[PBE] Co2 Fe3 Ni1 (#123), Fe-site Cu (8-fold site), -3% equibiaxial strain parallel to (001), Cu doping level 16.7%: electronic DOS in a window of about ±0.4 eV centered on the Fermi energy = 0.944 states/eV per atom, spin polarization near EF = -62.33 %, net μ_spin per cell = 21.55 μB, maximum local spin moment = 2.760 μB
[PBEsol] Ge1 Hf4 O16 Si1 Sn2 (#47) (remark: doubtful: it includes the strain energy of another functional's geometry): formation energy = -2.7 eV atom⁻¹
[HSE06] Cd1 Hg1 S1 Te1(11-20) (#160), 8.7 Å slab: ionization energy = 5.9 eV
[PBEsol] Fe4 Ni1(100) (#12), 5.7 Å slab: work function φ = 4.2 eV
[rSCAN] Al1 In5 Te6, free-standing 2D crystal (remark: doubtful): ionization energy = 5.6 eV
[vdW-DF-cx] orthorhombic platinum silicide(100), 11.2 Å slab: computed VBM–CBM gap = 0.0 eV; vs experiment: bulk PtSi (B31, Pnma): band gap = 0 eV (a metal, no gap)
[PBE+D3(BJ)] Hf2 Se6 Zr1 (#12): formation energy = -1.3 eV atom⁻¹
[HSE06@PBE] tetragonal YOF (P4/nmm), (100) surface, 9.5 Å film: computed VBM–CBM gap = 5.1 eV; vs experiment: bulk YOF (R-3m): band gap = 7.2 eV (powder)
[r2SCAN+rVV10] PbMgSeTe (R3m), neutral Mg interstitial, 28-atom cell, from the pure elements: E_form = 1.7 eV
[LAK] Ba2 Co1 Mn1 O6 (#164) (remark: doubtful: it includes the strain energy of another functional's geometry): formation energy referenced to the P63/mmc phases of BaCoO3 and BaMnO3 = 19.60 meV/atom
[RPBE] C3 Ge1 Si4 (#215), Ge-site N, 1-in-4 replacement: electronic DOS in a window of about ±0.4 eV centered on the Fermi energy = 0.050 states/eV per atom
[PBE+D3(BJ)] Hf1 S3 Se1 Sn1 (#156), Hf-site Nb, 1-in-4 replacement (remark: doubtful): net μ_spin per cell = 0.465 μB, maximum local spin moment = 0.269 μB
[PBE] Pb3 Se2 Te1 (#11): computed VBM–CBM gap = 0.5 eV
[PBEsol] ε-nickel nitride, neutral vacant N site, 24-site supercell: electronic DOS in a window of about ±0.4 eV centered on the Fermi energy = 1.000 states/eV per atom
[HSE06@PBE] Pb2 S1 Se1(110) (#123), 9.0 Å slab: conduction band minimum below the vacuum level = 3.5 eV
[SevenNet-0 (machine-learned potential)] B2NP (R3m), (11-20) surface, 8.7 Å film: surface energy σ = 0.1 J/m2
[SevenNet-l3i5 (machine-learned potential)] SnGeO4 (P21/c), (001) surface, 9.9 Å film: surface energy σ = 1.1 J/m2
[PBE] Ag2 O4 Sn1 Zn1 (#164), Ag-site Mg, 25% Mg-doped (remark: doubtful: the average over energy may be far from the value at the Fermi level itself, and can even change the other way): electronic DOS in a window of about ±0.4 eV centered on the Fermi energy = 0.444 states/eV per atom
[r2SCAN] Fe1 H2 O5 S1 (#15): maximum local spin moment = 3.670 μB
[LDA] B4 Cr3(100) (#71), 7.3 Å slab (remark: doubtful: it includes the strain energy of another functional's geometry): surface energy σ = 4.3 J/m2
[PBEsol] Co1 Ni1 Si1 (#216), Si-site Bi, 1-in-8 replacement: lattice parameter a = 5.365 Å, ⟨dNN⟩ (dopant site, 4-fold coordination) = 2.464 Å, lattice volume change on a per-atom basis = 4.410 %
[rev-vdW-DF2] C3 Ga1 In1 N6 (#161): CBM effective mass = 0.92 m_e
[SevenNet-l3i5 (machine-learned potential)] C5 Ge3 Si4 Sn4 (#6), neutral vacant Sn site (site 1 of 4), pure-element reservoirs, 32-atom supercell: E_form = 2.7 eV
[PBE] Al2 As1 Ga1 N2 (#4) (remark: without LO-TO splitting): highest Γ-point phonon frequency = 639 cm^-1
[PBE+D4] zinc oxide (ZnO), (10-10) facet, 11.4 Å slab: computed Eg^dir = 0.937 eV; vs experiment: bulk ZnO (P63mc): band gap = 3.37 eV (300 K)
[r2SCAN] Ge3 Ir1 La1 (#107), Ge-site In (5-fold site), 1-in-15 replacement: substitution energy E_sub = 0.6 eV
[PET-MAD-S 1.6 (machine-learned potential)] Au2 Bi1 In1 (#187): formation energy = -0.1 eV atom⁻¹
[r2SCAN] ZrMo2 Laves phase, Mo-site W, 1-in-16 replacement (remark: doubtful: it includes the strain energy of another functional's geometry): substitution energy E_sub = 0.0 eV
[PBEsol] In1 O3 Sc1 (#155): cell volume per atom = 12 Å3/atom
[HSE06] Bi2 Br1 I5 (#8): computed VBM–CBM gap = 2.9 eV
[PBEsol] Al1 N2 Sc1(010) (#33), 13.7 Å slab: surface energy σ = 1.9 J/m2
[LDA] Ga1 In1 N4 Sc2(110) (#123), 4.5 Å slab: conduction band minimum below the vacuum level = 4.2 eV